rVV10 gives Al2GaSb4Ti (P-4m2) a volume of 31.0 Å^3/atom.
SevenNet-0 (machine-learned potential) gives Li2O3Te (Cc) a volume of 13.2 Å^3/atom. Measurements on Li2O3Te (C2/m) find a volume of 27.53 Å³/atom (diffraction).
PBEsol gives AlAsNSb (P3m1) a volume of 20.1 Å^3/atom.
PET-OMat-S (machine-learned potential) predicts that CCo2FeSn (P4/mmm) has a volume of 11.3 Å^3/atom.
PBEsol predicts that Fe2CoNiB4 (Pmm2) (1 + 1 superlattice) has a volume of 7.7 Å^3/atom.
Stillinger-Weber (force field) predicts that Hg2TeSe (P3m1) (3 + 3 superlattice) has a volume of 30.8 Å^3/atom.
PBE predicts that Ge2SnSiO8 (P1) (1 + 1 superlattice) has a volume of 16.2 Å^3/atom.
PET-OMAD-S+D3(BJ) (machine-learned potential) gives Cd3ZnTe2Se2 (Pm) a volume of 28.5 Å^3/atom.